Calculated properties

CuBiO2 (Immm) / LAK / atomic volume 17 Å³/atom
6R-CaSi2 (R-3m) / GGA-PBEsol / ΔEf -0.4 eV/atom; vs measured: formation enthalpy -151 kJ/mol (C12, 298 K)
ordered Sn0.5Si0.5S0.5Se1.5, nanosheet, +1.2% biaxial strain in its plane / HSE06 / calculated bandgap energy 0.7 eV
rock-salt AgBr (Fm-3m), at 1 GPa / SevenNet-l3i5 (machine-learned potential) / atomic volume 24 Å³/atom; vs measured: AgBr (Fm-3m) at ambient pressure: volume 24.04 Å³/atom (diffraction)
CaPd2Ge2 (I4/mmm), +3% biaxial strain in the (001) plane / r²SCAN / a 4.418 Å / c 9.845 Å / density 6.883 g/cm³ / average nearest-neighbour interatomic distance 2.673 Å / d_min(Ge–first shell) 2.514 Å / largest Ge–ligand distance in the first coordination shell 2.516 Å; vs measured: unstrained CaPd2Ge2 (ThCr2Si2-type tetragonal, I4/mmm): a = 4.322, c = 9.967 Å (300 K, powder XRD)
Sn2C3Si3 (P3m1) / SevenNet-l3i5 (machine-learned potential) (remark: doubtful: it relaxed to a cell whose proportions differ from the given one's by over 8%) / Voigt–Reuss–Hill shear modulus 54.75 GPa / modulus of elasticity (Hill average) 140.3 GPa / elastic stiffness coefficient c11 215.5 GPa / elastic stiffness coefficient c12 96.19 GPa / elastic stiffness coefficient c13 54.25 GPa / elastic stiffness coefficient c33 150.0 GPa
ordered Cd0.5Hg0.5Te (P3m1), at 1 GPa / GGA-PBEsol / atomic volume 34 Å³/atom
Ge2ZrSiO6 (P4/mmm) / SevenNet-0 (machine-learned potential) (remark: without LO-TO splitting) / highest-frequency Γ mode without LO–TO splitting 961 1/cm
ordered Hf0.5Ti0.5O2 (P2/c) / GGA-PBE / d_min(Ti–first shell) 1.899 Å / largest Ti–ligand distance in the first coordination shell 2.096 Å
ordered Sn0.25Ge0.75O (Cmmm) / MACE-MPA-0 (machine-learned potential) / atomic volume 15 Å³/atom
ordered Sn0.2Ge0.8Se0.2Te0.8 (Cm), -3% biaxial strain in the (100) plane, other dimensions held / rVV10 / ⟨σ∥⟩ (tension positive) -2.788 GPa
zinc-blende BeSe, -3.6% uniaxial strain along [111] / rSCAN / atomic volume 17 Å³/atom
InBNP (P3m1), -1.6% biaxial strain in the (0001) plane / PET-MAD-S 1.6+D3(BJ) (machine-learned potential) / atomic volume 13 Å³/atom
NbMo3Se8 (Pmm2), +1.5% uniaxial strain along [001] / r²SCAN+D3(BJ) / atomic volume 21 Å³/atom
RuNiSi2 (P2_1), +1.6% uniaxial strain along [001], other dimensions held / GGA-PBEsol / total energy per atom referenced to zero strain 3.157 meV per atom / σ (uniaxial, tension positive) 5.400 GPa
AuC6 (P6/mmm) / GGA-PBEsol / ΔEf 0.4 eV/atom
RuNi3Ge2Si2 (Pm) / MACE-MPA-0 (machine-learned potential) / lowest zone-center optical phonon frequency (negative if imaginary) 110.4 1/cm
NbZr2SiO8 (P-4m2) / GGA-PBE / ΔEf -2.7 eV/atom
TiNiAl2 (P3m1) / r²SCAN (remark: doubtful) / density of states within about 0.2 eV of the Fermi energy 0.474 states/eV per atom
TiWO5 (Pmc21) / GGA-PBE / CBM effective mass 0.95 m₀
ordered Sb2Se0.5Te2.5 (P1), +1% biaxial strain in the (010) plane / PBE+D3(BJ) (remark: doubtful: it relaxed to a cell whose proportions differ from the given one's by over 8%) / total energy per atom referenced to zero strain 1.167 meV per atom / ⟨σ∥⟩ (tension positive) 0.599 GPa
B2 YZn, -2% biaxial strain in the (111) plane / LDA (remark: without LO-TO splitting) / highest-frequency Γ mode without LO–TO splitting 167 1/cm
NaCl-type NaH, +1% biaxial strain in the (001) plane / GGA-PBE / calculated bandgap energy 3.7 eV
HfSnGe2O8 (Cmm2), +2.4% biaxial strain in the (010) plane, other dimensions held / mBJ / orientationally averaged effective hole mass (harmonic average) 2.189 m₀